First-principles data

Calculations on NiSi (nickel monosilicide) [Pmmn] (uniaxial strain ∥ [100]: -2.25%, transverse dimensions constant) with PET-OMat-S (machine-learned potential) (remark: without LO-TO splitting) yield a maximum zone-center phonon frequency (no LO-TO splitting) of 423 1/cm. When NiSi (Pnma) is measured, the highest zone-centre phonon is 398 cm⁻¹ (film, Raman scattering at room temperature). With AM05, we obtain for CsCl-type MgPd [Pm-3m] (+1% uniaxial strain along [001]) (remark: without LO-TO splitting) a maximum zone-center phonon frequency (no LO-TO splitting) of 254 1/cm. Calculations on BeZn2S2Se [Imm2] with PET-MAD-S 1.6 (machine-learned potential) (remark: without LO-TO splitting) yield a maximum zone-center phonon frequency (no LO-TO splitting) of 548 1/cm. With PBEsol, we obtain for Al2NP [P3m1] (+1% biaxial strain in the (0001) plane, other dimensions held) (remark: without LO-TO splitting) a maximum zone-center phonon frequency (no LO-TO splitting) of 635 1/cm. Calculations on a nanosheet of ZrPI (biaxial strain ε_∥ = +2%) with PBEsol (remark: without LO-TO splitting) yield a maximum zone-center phonon frequency (no LO-TO splitting) of 305 1/cm. With SevenNet-0 (machine-learned potential), we obtain for Th2Cu [I4/mcm] (remark: without LO-TO splitting) a maximum zone-center phonon frequency (no LO-TO splitting) of 116 1/cm. Calculations on LiC [Immm] ((010) biaxial strain, ε = +3%) with PBEsol (remark: without LO-TO splitting) yield a maximum zone-center phonon frequency (no LO-TO splitting) of 1886 1/cm. When unstrained LiC (Immm) is measured, the highest zone-centre phonon is 1872 cm⁻¹ (powder, Raman at room temperature). Calculations on CSi4 [R3m] with PBEsol (remark: without LO-TO splitting) yield a maximum zone-center phonon frequency (no LO-TO splitting) of 715 1/cm. With PW91, we obtain for NbMoRu6 [P4/mmm] (remark: without LO-TO splitting) a maximum zone-center phonon frequency (no LO-TO splitting) of 204 1/cm. Calculations on Ag2Cu2Al3 [I4mm] with SevenNet-l3i5 (machine-learned potential) (remark: doubtful: it relaxed to a cell whose proportions differ from the given one's by over 8%; without LO-TO splitting) yield a maximum zone-center phonon frequency (no LO-TO splitting) of 306 1/cm. Calculations on Hf2W3N5 [P-6m2] with PET-OMat-S (machine-learned potential) (remark: without LO-TO splitting) yield a maximum zone-center phonon frequency (no LO-TO splitting) of 580 1/cm. With LDA, we obtain for GeSi3 [Pmc2_1] (shear strain of +6.75% between the [001] and [100] directions) (remark: without LO-TO splitting) a maximum zone-center phonon frequency (no LO-TO splitting) of 498 1/cm. In experiments on Si0.75Ge0.25 (diamond-type random alloy, Fd-3m), the highest zone-centre phonon is 502 cm⁻¹ (film, 300 K, Raman scattering). Calculations on InGaN2 [P3m1] (-1% biaxial strain in the (0001) plane) with PET-OMat-S (machine-learned potential) (remark: without LO-TO splitting) yield a maximum zone-center phonon frequency (no LO-TO splitting) of 631 1/cm. With PBEsol, we obtain for hexagonal La2O3 [P-3m1] (+2.25% shear strain between [1-100] and [11-20]) (remark: without LO-TO splitting) a maximum zone-center phonon frequency (no LO-TO splitting) of 439 1/cm. When unstrained La2O3 (P-3m1) is measured, the highest zone-centre phonon is 408 cm⁻¹ (single crystal, Raman spectroscopy). Calculations on Hg2Zn4Se3Te3 [P3m1] (shear strain of +6.75% between the [11-20] and [0001] directions) with PBEsol (remark: without LO-TO splitting) yield a maximum zone-center phonon frequency (no LO-TO splitting) of 226 1/cm. Calculations on Cu3TeS3Cl [R3m] ((0001) biaxial strain, ε = -1.6%) with PBE (remark: without LO-TO splitting) yield a maximum zone-center phonon frequency (no LO-TO splitting) of 347 1/cm. Experiment gives unstrained Cu3TeS3Cl (R3m) a highest zone-centre phonon of 359 cm⁻¹ (powder, Raman). With PBE+D3, we obtain for a nanosheet of InGaTe2 (remark: without LO-TO splitting) a maximum zone-center phonon frequency (no LO-TO splitting) of 242 1/cm. With MACE-MPA-0 (machine-learned potential), we obtain for LaY2ScO6 [P3m1] (remark: without LO-TO splitting) a maximum zone-center phonon frequency (no LO-TO splitting) of 613 1/cm. With LDA, we obtain for GeO (germanous oxide) [P4/nmm] (1 GPa) (remark: without LO-TO splitting) a maximum zone-center phonon frequency (no LO-TO splitting) of 526 1/cm. Calculations on W2MoO9 [Cmmm] with PBEsol (remark: without LO-TO splitting) yield a maximum zone-center phonon frequency (no LO-TO splitting) of 964 1/cm. Calculations on MnFe2PdNi12 [R-3m] with PET-OMat-S (machine-learned potential) (remark: without LO-TO splitting) yield a maximum zone-center phonon frequency (no LO-TO splitting) of 299 1/cm. With PBE, we obtain for B1 aluminium nitride ((110) biaxial strain, ε = -4.5%) (remark: without LO-TO splitting) a maximum zone-center phonon frequency (no LO-TO splitting) of 630 1/cm. Experiment gives AlN (F-43m) a highest zone-centre phonon of 646 cm⁻¹ (film, infrared spectroscopic ellipsometry). With PET-OMat-S (machine-learned potential), we obtain for TiWCo6 [P-6m2] (remark: without LO-TO splitting) a maximum zone-center phonon frequency (no LO-TO splitting) of 287 1/cm. With PET-OMat-S (machine-learned potential), we obtain for La2Nb2O9 [C2/m] (remark: without LO-TO splitting) a maximum zone-center phonon frequency (no LO-TO splitting) of 822 1/cm.